{"formula": "Hf2SnSiO8", "sg": "I-4m2", "xc": "MACE-MPA-0+D3(BJ) (machine-learned potential)", "E_f [eV/atom]": -2.98}
{"formula": "ordered Si0.5Ge0.375Sn0.125", "sg": "Pm", "case": "neutral Si self-interstitial (Si(i)), under +0.75% of biaxial strain in the (100) plane (on the ordered crystal's own axes), 32-atom cell, from the pure elements", "xc": "r²SCAN", "remark": "doubtful: it includes the strain energy of another functional's geometry", "formation energy [eV]": 3.54}
{"formula": "Ni2MnIn", "sg": "Fm-3m", "xc": "GGA-PBE", "density of states within about 0.4 eV of the Fermi energy [states/eV per atom]": 0.669, "DOS spin polarization near EF [%]": -32.80, "maximum local spin moment [Bohr magnetons]": 3.473, "measured": "ordered moment = 3.7 μB (for Mn, 15 K, XMCD)"}
{"formula": "ordered BaZr0.5Ti0.5O3", "sg": "Amm2", "xc": "GGA-PBEsol", "lattice parameter a [Å]": 8.082, "b [Å]": 5.834, "c [Å]": 5.866, "ρ [g cm⁻³]": 6.120, "avg. NN distance rNN [Å]": 2.125, "average distance from Zr to its 6 nearest neighbors [Å]": 2.081}